PBE+U gives orthorhombic Ga2 Mn2 O9 Sb2 (space group Pbam) a formation energy of -2.00 eV/atom.

GW (G0W0@PBE) gives rock-salt LiCl (space group Fm-3m) (-1.6% uniaxial strain along [001]) a computed bandgap of 9.10 eV. Measurements on unstrained LiCl (Fm-3m) find a band gap of 9.4 eV.